Calculated properties

Calculations on LaSnY<sub>2</sub> [P4mm, #99] with r2SCAN meta-GGA yield a V/N of 30.9 Å³ per atom. With HSE12, we obtain for 9R copper a V/N of 12.0 Å³ per atom. In the lab, Cu (Fm-3m) shows a volume of 11.81 Å³/atom (diffraction).